Ni3Pt2Fe3 (space group Pmmm), -0.5% biaxial strain in the (010) plane by PBEsol -> mean atomic volume 12.0 Å³ per atom
Al2Ge2O7 (space group C2/c) by PET-OMAD-S (machine-learned potential) -> mean atomic volume 11.6 Å³ per atom [experiment: volume 11.39 Å³/atom (diffraction)]
GeSiCSn (space group R3m), -2% uniaxial strain along [0001] by LDA -> mean atomic volume 17.5 Å³ per atom
Al5GaN3P3 (space group Cm), +1% biaxial strain in the (001) plane by MACE-MPA-0 (machine-learned potential) -> mean atomic volume 15.2 Å³ per atom
V2O2Se (space group I4_1md), at 4.5 GPa by r2SCAN -> mean atomic volume 14.4 Å³ per atom
PdAg2ZnAl4 (space group Amm2), -0.8% biaxial strain in the (010) plane by PET-MAD-S 1.6 (machine-learned potential) -> mean atomic volume 15.9 Å³ per atom
AlFe2Mo (space group I4/mmm), -3% biaxial strain in the (001) plane by r2SCAN -> mean atomic volume 12.7 Å³ per atom
HfSrO2 (space group R3m) by MACE-MPA-0 (machine-learned potential) -> mean atomic volume 17.9 Å³ per atom
Ti8C5 (space group R-3m), -1.5% biaxial strain in the (0001) plane by PBE -> mean atomic volume 12.2 Å³ per atom
niobium monophosphide (space group P-6m2), -1.5% biaxial strain in the (0001) plane by PET-MAD-S 1.6 (machine-learned potential) -> mean atomic volume 15.7 Å³ per atom
AuPdGe2 (space group Pmn2_1) by PET-OMAD-S (machine-learned potential) -> mean atomic volume 17.0 Å³ per atom
Si2CGe (space group R3m) by PET-OMat-S (machine-learned potential) -> mean atomic volume 15.3 Å³ per atom